DFT results

- cesium potassium rubidium fluoride (CsK2Rb2F5) (C2/m), -2% [001] uniaxial strain: DFT (r2SCAN) computed bandgap energy 6.46 eV
- TiPtHg (P4/nmm), +1.2% shear strain between [100] and [001]: MACE-MPA-0 (machine-learned potential) (remark: without LO-TO splitting) highest phonon wavenumber at q = 0 (without LO–TO splitting) 184 cm⁻¹
- AlB2 (aluminum diboride) (P6/mmm), +1.2% [11-20] uniaxial strain: DFT (r2SCAN) (remark: without LO-TO splitting) highest phonon wavenumber at q = 0 (without LO–TO splitting) 995 cm⁻¹ [experiment: unstrained AlB2 (hexagonal AlB2-type, P6/mmm): highest zone-centre phonon 980 cm⁻¹ (Raman scattering)]
- barium nickel oxide (Ba3NiO4) (R-3c): rigid-ion Morse (force field) (remark: without LO-TO splitting) highest phonon wavenumber at q = 0 (without LO–TO splitting) 634 cm⁻¹